Simulation summary

BInSb$_2$ [P3m1] by PET-OMat-S (machine-learned potential) (remark: without LO-TO splitting) -> highest zone-center phonon 453 cm-1
B$_2$NP [P3m1] by r2SCAN (remark: without LO-TO splitting) -> highest zone-center phonon 968 cm-1
AsGaIn$_2$Sb$_2$ [P3m1], +2% strain along the [1$\bar{1}$00] axis, no transverse cell relaxation by PET-OMat-S (machine-learned potential) (remark: without LO-TO splitting) -> highest zone-center phonon 194 cm-1
AsIn, under biaxial strain of -1.2% in the (111) plane by PBEsol (remark: without LO-TO splitting) -> highest zone-center phonon 213 cm-1 [measured: unstrained AsIn (F-43m): highest zone-centre phonon = 214.8 cm⁻¹]